We ran PBEsol on AlPtMo6 (Pm-3) and found that its mean atomic volume is 15.1 A^3/atom. We ran PET-OMat-S (machine-learned potential) on ZrHfSi2O8 (I-4m2) (-4.5% (110) biaxial strain) and found that its mean atomic volume is 10.7 A^3/atom. We ran PET-OMat-S+D3(BJ) (machine-learned potential) on ordered AlSe0.5S0.5 (P-6m2) (+1.6% (0001) biaxial strain) and found that its mean atomic volume is 23.4 A^3/atom. When Al5InN6 (P3m1) (at 20 gigapascals) is calculated with PBEsol, the mean atomic volume is 10.3 A^3/atom. When Ti2ZrHfO8 (Pmm2) (ε_[001] = +1.2%, uniaxial) is calculated with PBEsol, the mean atomic volume is 12.7 A^3/atom. When Ti2FeS4 (C2/m) (+1% (001) biaxial strain) is calculated with PBEsol, the mean atomic volume is 14.9 A^3/atom. When Al3Ga2P3As2 (Cm) (-3% (100) biaxial strain) is calculated with LDA, the mean atomic volume is 20.0 A^3/atom. When HgPb2S2Te (P3m1) is calculated with PET-OMAD-S (machine-learned potential), the mean atomic volume is 30.1 A^3/atom. We ran WC on NbAs (I41md) (-2% biaxial strain in the (001) plane) and found that its mean atomic volume is 17.0 A^3/atom. Measurements on unstrained NbAs (I41md) find a volume of 17.39 Å³/atom (diffraction). We ran MACE-MPA-0 (machine-learned potential) on TaPb2LaO6 (C2/m) (+1.2% (001) biaxial strain) and found that its mean atomic volume is 15.9 A^3/atom. We ran PET-OMat-S+D3(BJ) (machine-learned potential) on ordered WSe1.5S0.5 (Cm) and found that its mean atomic volume is 19.4 A^3/atom. We ran PBE+D3 on In3GaP4 (P-4m2) and found that its mean atomic volume is 24.5 A^3/atom. When Nb2CN (C2/m) (+4.5% uniaxial strain along [100]) is calculated with PBE, the mean atomic volume is 11.4 A^3/atom. When CdPSe3 (R-3) (+1% biaxial strain in the (0001) plane) is calculated with rev-vdW-DF2, the mean atomic volume is 25.3 A^3/atom. When cuprite cuprous oxide (+1% (111) biaxial strain) is calculated with PET-MAD-S 1.6 (machine-learned potential), the mean atomic volume is 12.7 A^3/atom. Measurements on unstrained Cu2O (Pn-3m) find a volume of 12.97 Å³/atom (diffraction). When La2LuAl3O9 (Cmmm) (at 7.5 GPa) is calculated with PBE, the mean atomic volume is 10.3 A^3/atom. When Cu2Sc (I4/mmm) is calculated with PBE, the mean atomic volume is 15.2 A^3/atom. We ran PBEsol on Ti2ZrHfSe8 (Pmm2) and found that its mean atomic volume is 23.4 A^3/atom. We ran PET-OMat-S (machine-learned potential) on BiCd4YO4 (P4/mmm) and found that its mean atomic volume is 19.1 A^3/atom. When WHfO5 (I4mm) (at 3 gigapascals) is calculated with MACE-MPA-0 (machine-learned potential), the mean atomic volume is 19.4 A^3/atom. When Ge2As2Te5 (P-3m1) is calculated with rev-vdW-DF2, the mean atomic volume is 27.6 A^3/atom. When TiSiC2 (P63mc) (-0.8% biaxial strain in the (11-20) plane) is calculated with PBE, the mean atomic volume is 11.7 A^3/atom. We ran PBE on stishovite (silica) (P42/mnm) (at 4 gigapascals) and found that its mean atomic volume is 8.0 A^3/atom. Experimentally, SiO2 (P42/mnm) at ambient pressure has a volume of 7.75 Å³/atom (diffraction). We ran r²SCAN+D4 on wurtzite aluminum antimonide and found that its mean atomic volume is 29.3 A^3/atom. As measured, AlSb (F-43m) has a volume of 28.86 Å³/atom (diffraction).